Calculations on Al4PtRu3 (Pmmm) with DFT-HSE06 yield a volume per atom of 13.3 Å³ per atom.

Calculations on Ca2SrBaSb2O (I4mm) with DFT-r2SCAN yield a volume per atom of 29.4 Å³ per atom.

With DFT-PBEsol, we obtain for Au2Sr2AsSb (P-6m2) a volume per atom of 25.7 Å³ per atom.

Calculations on Li2RbBrCl2 (Immm) with SevenNet-l3i5 (machine-learned potential) yield a volume per atom of 25.4 Å³ per atom.

Measurements on BiF3 (Fm-3m) find a volume of 12.10 Å³/atom (295 K, diffraction). With r2SCAN+D3(BJ), we obtain for BiF3 (Cmcm) (remark: doubtful: two programs disagree under rev-vdW-DF2) a volume per atom of 13.4 Å³ per atom.

Calculations on Zr2B3 (Cmcm) with PET-OMAD-S (machine-learned potential) yield a volume per atom of 11.3 Å³ per atom.

Calculations on CrVF6 (R-3) with DFT-r2SCAN yield a volume per atom of 11.9 Å³ per atom.

Calculations on SnHfS3Se (Pm) with rev-vdW-DF2 yield a volume per atom of 23.6 Å³ per atom.

Calculations on BiTh (P63/mmc) with DFT-HSE06 yield a volume per atom of 34.7 Å³ per atom.

With TM, we obtain for AlW2V3 (P4/mmm) a volume per atom of 14.4 Å³ per atom.

With DFT-r2SCAN, we obtain for MoNb4Hf4 (I4/mmm) a volume per atom of 19.4 Å³ per atom.

Calculations on WTiSi4 (P4/nmm) with DFT-PBEsol yield a volume per atom of 13.6 Å³ per atom.

Calculations on RhLaLi2 (Cmcm) with PET-MAD-S 1.6 (machine-learned potential) yield a volume per atom of 20.8 Å³ per atom.

Calculations on LaPo (Fm-3m) with TM yield a volume per atom of 35.5 Å³ per atom.

With SCAN+rVV10, we obtain for ReB3 (R-3m) ((0001) biaxial strain, ε = -3%) a volume per atom of 8.7 Å³ per atom.

Calculations on PbTlBr3 (Pnma) with DFT-PBEsol yield a volume per atom of 32.0 Å³ per atom.

Calculations on Sc2Ti3N4 (P-3m1) (+1% biaxial strain in the (0001) plane) with optPBE-vdW yield a volume per atom of 11.6 Å³ per atom.

With PET-OMAD-S (machine-learned potential), we obtain for Cd2PbSTe2 (Imm2) ((001) biaxial strain, ε = +1%) a volume per atom of 34.3 Å³ per atom.

Measurements on C12H11Cl3CoN6 (P-1) find a volume of 11.87 Å³/atom (100 K, diffraction). With rVV10, we obtain for C12H11Cl3CoN6 (P-1) a volume per atom of 11.7 Å³ per atom.

With DFT-PBEsol, we obtain for α-MoNiO4 ((001) biaxial strain, ε = +1.6%) a volume per atom of 12.1 Å³ per atom.

In experiments on AlCu2Ti (Fm-3m), the volume is 13.66 Å³/atom (diffraction). Calculations on AlCu2Ti (P63/mmc) with PET-OMat-S (machine-learned potential) yield a volume per atom of 14.1 Å³ per atom.

As measured, unstrained Ca3SiO (Pnma) has a volume of 20.98 Å³/atom (diffraction). Calculations on Ca3SiO (Pnma) (-1.5% [100] uniaxial strain) with MACE-MPA-0 (machine-learned potential) yield a volume per atom of 21.4 Å³ per atom.

Calculations on CsCu2P (I41/amd) (at 2 GPa) with DFT-r2SCAN yield a volume per atom of 28.4 Å³ per atom.

Calculations on Cs4SnPb3Br12 (I4/m) with DFT-PBEsol yield a volume per atom of 38.9 Å³ per atom.